DFT results

| Crystal | Symmetry | experimental value | Functional | Volume [Å³/atom] |
|---|---|---|---|---|
| Nd3GaO6 | No. 36 | volume = 14.77 Å³/atom (diffraction) | HSE06+D3 | 14.5 |
| Ti3GaO | No. 221 | - | DFT-PBEsol | 13.3 |
| Ba4SrHf5O15 | R-3m | - | DFT-r2SCAN | 14.5 |
| HfZrRu2 | No. 225 | - | DFT-r2SCAN | 17.1 |
| Ca3GaN3 | No. 14 | - | DFT-r2SCAN | 14.6 |
| Sr4Ta6O19 | No. 197 | - | r2SCAN+rVV10 | 14.3 |
| MgV4O9 | No. 85 | - | r2SCAN+U | 11.5 |
| dipotassium monosulfide (K2S) | No. 225 | volume = 33.65 Å³/atom (diffraction) | r2SCAN+rVV10 | 33.2 |